Computed values

formula	space group	case	measured	functional	remark	result
diamond cubic Sn	-	-	volume = 34.19 Å³/atom (diffraction)	LDA	-	average volume per atom 33 Å³ per atom
H₄NF	No. 186	(101̄0) slab, 11.3 Å thin film	-	r²SCAN	-	VBM depth below vacuum 7.1 eV
tantalum tungsten silicide TaWSi₄	No. 65	(010) slab, 15.9 Å thin film	-	GGA-PBE	-	density of electronic states g(E) within roughly 0.2 eV on either side of the Fermi level 0.357 states/eV per atom
ordered In₀.₂Al₀.₈P	No. 160	(112̄0) slab, 3.9 Å thin film	-	PBE+D3(BJ)	-	electron affinity χ 3.9 eV
ordered FeTe₀.₂₅S₁.₇₅	No. 146	-	-	LDA	doubtful: it includes the strain energy of another functional's geometry	excess enthalpy over a mechanical mixture of Pa3̄ FeTe₂ and Pa3̄ FeS₂ 93.53 meV per atom
SnGeSb₂Te₅	No. 8	(010) slab, 12.4 Å thin film	-	PET-OMat-S (machine-learned potential)	-	E_surf 0.1 J/m²
1T-TiSe2	P-3m1	neutral O interstitial, 27-atom cell	-	PBE+D3(BJ)	-	density of electronic states g(E) within roughly 0.4 eV on either side of the Fermi level 0.274 states/eV per atom
Ga3Al3As5Sb	P3m1	-	-	GGA-PBE	-	lattice parameter a 4.109 Å; unit-cell edge length c 20.33 Å
intermetallic NiFe	-	film, in (110) orientation,, thickness ≈ 9 Å, indexed as {100} in the underlying cubic cell, Mn substituted for the outermost Fe	-	LDA	-	net spin moment 1.7 μB/atom
intermetallic V₂MnCo	No. 123	(110) slab, 8.1 Å thin film	-	r²SCAN	doubtful	density of electronic states g(E) within roughly 0.2 eV on either side of the Fermi level 0.902 states/eV per atom; spin polarisation in the vicinity of the Fermi level 3.05 %; highest spin moment of any atom 2.326 μB
cesium osmium oxide CsOs₂O₆	No. 141	neutral Cs vacancy (V_Cs), 36-atom supercell, elemental reference states	-	MACE-MPA-0 (machine-learned potential)	-	formation energy 3.1 eV
intermetallic NiCuAl₂	No. 8	-	-	PET-OMat-S (machine-learned potential)	-	average volume per atom 13 Å³ per atom
TaGe2	P3212	As substituting for Ge, 1 in 18	-	optB88-vdW	-	density of electronic states g(E) within roughly 0.4 eV on either side of the Fermi level 0.323 states/eV per atom
palladium selenide Pd₄Se	No. 114	(001) slab, 11.3 Å thin film	-	GGA-PBEsol	-	density of electronic states g(E) within roughly 0.2 eV on either side of the Fermi level 0.641 states/eV per atom
Bi2Sb2SeS3Te2	Pm	-	-	HSE06@PBE	-	calculated E_gap 1.2 eV
TiGeSi	No. 22	Zn-for-Si substitution (Zn_Si), 1 of 12 replaced	-	r²SCAN	-	density of electronic states g(E) within roughly 0.4 eV on either side of the Fermi level 0.394 states/eV per atom
2H-CdI2	P-3m1	-	formation enthalpy = -203 kJ/mol, or -0.701 eV/atom (CdI2 type)	GGA-PBE	doubtful: it includes the strain energy of another functional's geometry	heat of formation -0.7 eV per atom
ordered GaSb₀.₅As₀.₅	No. 156	neutral As vacancy (V_As) (site 2 of 3), 36-atom supercell, elemental reference states	-	WC	doubtful: it includes the strain energy of another functional's geometry	formation energy 2.8 eV
intermetallic Fe₂Co	-	film, in (001) orientation,, approx. thickness: 12 Å, orientation: {110} (parent cubic basis)	-	GGA-PBE	-	calculated E_gap 0.0 eV
L10 NiPt	No. 123	(110) slab, 13.3 Å thin film	-	GGA-PBEsol	-	work function 5.4 eV
hcp Cu	No. 194	(101̄0) slab, 10.9 Å thin film	-	GGA-PBEsol	-	density of electronic states g(E) within roughly 0.2 eV on either side of the Fermi level 0.361 states/eV per atom
karelianite (V₂O₃)	-	-	volume = 9.91 Å³/atom (diffraction)	MACE-MPA-0 (machine-learned potential)	doubtful: it relaxed to a cell whose proportions differ from the given one's by over 8%	average volume per atom 11 Å³ per atom
ordered Zr₀.₅Ti₀.₅SnS₄	No. 3	-	-	MACE-MPA-0+D3(BJ) (machine-learned potential)	without LO-TO splitting	highest phonon wavenumber at q = 0 (without LO–TO splitting) 330 cm^-1
α-PtO₂	No. 186	2D sheet, layer count 2	-	PBE+D3(BJ)	-	electron affinity χ 5.4 eV